First-principles data

[PET-OMat-S (machine-learned potential)] Cd2Be4Se3Te3 (space group P3m1): C44 = 23.52 GPa, Poisson's ratio (Hill) = 0.282, longitudinal sound speed in the polycrystalline material = 4.106 km/s, polycrystalline shear wave velocity = 2.263 km/s, elastic Debye temperature θ_D = 260.5 K
[HSE] LiZn2ScO4 (space group I-42m), on the lattice of LiZn2GaO4: calculated minimum vertical band gap = 4.726 eV
[GGA-PBEsol] LaPS (space group Pnma) (remark: doubtful: the gap is so narrow that the bands may be inverted): electron effective mass = 0.32 m_0
[PET-OMat-S (machine-learned potential)] Zr2CoRuSi2 (space group C2/m, monoclinic): heat of formation = -0.8 eV per atom
[GGA-PBEsol] Bi2S2Se (space group Pnnm, orthorhombic): lattice parameter a = 5.536 Å, unit cell dimension b = 13.05 Å, c lattice constant = 4.069 Å, ρ_calc = 6.341 g/cm³, average nearest-neighbor distance = 2.812 Å
[PET-OMat-S (machine-learned potential)] CsPCl6 (space group F-43m, cubic): compression modulus = 5 GPa
[r2SCAN+D4] Li3AgAl4O8 (space group R-3m, rhombohedral): heat of formation = -2.6 eV per atom
[GGA-PBEsol] beta-MoGe2 (space group I4/mmm, tetragonal): average volume per atom = 15 Å³ per atom; vs experiment: MoGe2 (Pnma): volume 15.65 Å³/atom (diffraction)